DFT results

[vdW-DF] Sc2AlN3 in P-3m1, (10-10)-oriented surface, slab thickness = 8.0 Å: E_vac − E_VBM = 3.75 eV
[DFT-PBEsol] LaLuN2 in P4/mmm, (110)-oriented surface, slab thickness = 12.4 Å (remark: doubtful: the k-points may have missed a band edge, or a crossing of bands): E_vac − E_VBM = 2.33 eV
[DFT (LDA)] ordered AlP0.5As0.5 in P-4m2, (100)-oriented surface, slab thickness = 6.0 Å: E_vac − E_VBM = 5.54 eV
[PW91] Hg2MgS2Se in I-4m2, (100)-oriented surface, slab thickness = 4.2 Å: E_vac − E_VBM = 5.60 eV
[DFT-r2SCAN] Al3InP2Sb2 in Cm, (010) surface, 10.6 Å film: E_vac − E_VBM = 5.38 eV
[DFT-PBEsol] PbSnSSe in R3m, (11-20)-oriented surface, slab thickness = 8.4 Å: E_vac − E_VBM = 4.49 eV
[DFT-PBE] Pb2SnS3 in P2_1/m, (010)-oriented surface, slab thickness = 6.3 Å: E_vac − E_VBM = 4.39 eV
[revTPSS] ordered GaP0.2As0.8 in R3m, (11-20)-oriented surface, slab thickness = 4.0 Å: E_vac − E_VBM = 5.29 eV
[DFT-PBE] Bi2Sb4TeSe8, 2D sheet: E_vac − E_VBM = 5.53 eV
[PBE+D3(BJ)] hexagonal GeO2, (0001)-oriented surface, slab thickness = 9.5 Å: E_vac − E_VBM = 8.05 eV
[DFT-PBE] ordered Ga0.5Al0.5N in P3m1, (11-20)-oriented surface, slab thickness = 4.8 Å: E_vac − E_VBM = 5.43 eV
[DFT-PBE] wurtzite CdS, (11-20)-oriented surface, slab thickness = 4.2 Å: E_vac − E_VBM = 6.17 eV [measured: CdS (P63mc): ionisation energy = 7.26 eV (photoemission)]
[HSE06@PBE] NaLiSb2Se4 in Cm, (010) surface, 5.7 Å film: E_vac − E_VBM = 5.17 eV
[DFT (LDA)] zinc-blende ZnS in F-43m, (110)-oriented surface, slab thickness = 11.4 Å: E_vac − E_VBM = 6.28 eV [measured: ionisation energy = 7.5 eV ((110) face, photoemission)]
[DFT-PBE] CaCdAsBr in P-6m2, (11-20)-oriented surface, slab thickness = 9.6 Å: E_vac − E_VBM = 4.49 eV
[PBE+D3(BJ)] ordered CaCl1.5Br0.5 in P-6m2, (11-20)-oriented surface, slab thickness = 11.8 Å: E_vac − E_VBM = 6.09 eV
[DFT-PBE] Cd3HgS2Se2 in Cm, (010) surface, 10.8 Å film: E_vac − E_VBM = 5.68 eV
[DFT-PBE] reidite (ZrSiO4) in I41/a, (001) surface, 10.6 Å film: E_vac − E_VBM = 7.39 eV
[DFT-PBE] MnTiI6 in R3, 2D sheet, layer count 1: E_vac − E_VBM = 5.55 eV
[DFT-PBE] HfO2, (100)-oriented slab, thickness of about 10 Å, with substitution of the outermost O by Se: E_vac − E_VBM = 5.67 eV
[DFT-PBE] AlTaO4 in C2/m, (001)-oriented surface, slab thickness = 6.2 Å: E_vac − E_VBM = 6.81 eV
[HSE06@PBE] ordered W0.5Mo0.5Se2 in Pmma, 2D sheet, layer count 1: E_vac − E_VBM = 5.32 eV
[DFT-PBE] SiO2, (0001)-oriented slab, thickness ≈ 9 Å: E_vac − E_VBM = 8.35 eV
[DFT-HSE06] orthorhombic GeSe, 2D sheet, thickness of 2 layers: E_vac − E_VBM = 4.85 eV [measured: GeSe (orthorhombic layered, Pnma): ionisation energy = 5.48 eV (XPS)]